First-principles data

According to r2SCAN+D3(BJ)-ATM, ordered Mg₀.₅Zn₀.₅O in No. 12 (under 7.5 GPa) has a calculated minimum direct band gap of 3.442 eV. Experiment gives Mg0.5Zn0.5O (alloy, P63mc) a band gap of 4.5 eV (film).

According to HSE06, YLaO₃ in No. 164 has a calculated minimum direct band gap of 5.503 eV.

According to HSE06, GeSi₂O₆ in No. 5 ((001) plane strained biaxially by +1.2%) has a calculated minimum direct band gap of 6.888 eV.

According to HSEsol, niningerite (MgS) (-1.5% uniaxial strain parallel to [001]) has a calculated minimum direct band gap of 4.897 eV.

According to RPBE, 6H-ZnSe in No. 186 (+3% uniaxial strain parallel to [1-100]) has a calculated minimum direct band gap of 1.412 eV. In experiments on unstrained ZnSe (F-43m), the band gap is 2.8 eV (0 K).

According to r2SCAN0, HfTi3O8 in Cmmm has a calculated minimum direct band gap of 4.757 eV.

At the PBEsol level, Zn₃SeTe₂ in No. 119 (uniaxially strained by +2.4% along [001], zero transverse strain) shows a calculated minimum direct band gap of 0.901 eV.

According to PBEsol, chalcopyrite CuGaTe2 in I-42d has a calculated minimum direct band gap of 0.349 eV. Experiment gives it a band gap of 1.23 eV (chalcopyrite).

According to HSE06@PBE, ordered Sn₀.₅Ge₀.₅O in No. 36 has a calculated minimum direct band gap of 2.938 eV.

At the GW (G0W0@PBE) level, ordered BaZr₀.₅Ti₀.₅O₃ in No. 225 (under 5 GPa) shows a calculated minimum direct band gap of 3.826 eV.

At the HSE06@PBE level, Ta₂O₅ in No. 25 (shear strain of +0.75% between the [001] and [100] directions) shows a calculated minimum direct band gap of 4.467 eV. In experiments on unstrained Ta2O5 (Amm2), the band gap is 4.0 eV (powder, diffuse reflectance).

According to GW (G0W0@PBEsol), α-Li₃N ((0001) plane strained biaxially by +1%) has a calculated minimum direct band gap of 2.044 eV.

At the WC level, HfO₂ in No. 29 shows a calculated minimum direct band gap of 4.621 eV. Experimentally, HfO2 (phase not stated) has a smallest direct gap of 5.9 eV.

According to GW (G0W0@PBE), layered hexagonal AlN ((10-10) plane strained biaxially by -0.75%) has a calculated minimum direct band gap of 4.836 eV. Measurements on AlN (F-43m) find a smallest direct gap of 5.93 eV (film, spectroscopic ellipsometry).

According to HSE06@PBE, InKRb₂F₆ in No. 225 has a calculated minimum direct band gap of 7.786 eV.

According to HSE06+D3(BJ)-ATM, GaSc₄Y₃N₈ in No. 47 (uniaxially strained by +2% along [100], zero transverse strain) has a calculated minimum direct band gap of 1.134 eV.

According to PBEsol, ZnSiO₃ in No. 72 ((100) plane strained biaxially by +2%) has a calculated minimum direct band gap of 3.440 eV.

According to optB88-vdW, SnSi3 in P-4m2 (+5.4% shear strain between [100] and [001]) has a calculated minimum direct band gap of 0.637 eV.

At the PBEsol level, a sheet of AuBr (uniaxially strained in-plane by +6%, normal to a shortest lattice vector, remaining dimensions unchanged) shows a calculated minimum direct band gap of 2.075 eV.

At the r2SCANh level, 4H-ZnS ((0001) plane strained biaxially by +1.5%) shows a calculated minimum direct band gap of 3.390 eV. As measured, unstrained ZnS (4H, P63mc) has a band gap of 3.85 eV.

At the HSE06@PBE level, Ta3NbN4O4 in Cm shows a calculated minimum direct band gap of 3.630 eV.

According to HSE06@PBE, InYSi₂O₇ in No. 5 (uniaxially strained by -3% along [001], zero transverse strain) has a calculated minimum direct band gap of 5.403 eV.

At the PBE0@PBE level, AlB₂N₃ in No. 194 (under 3 GPa) shows a calculated minimum direct band gap of 4.189 eV.

According to r2SCAN, Na2NbPO6 in R32 has a calculated minimum direct band gap of 2.885 eV.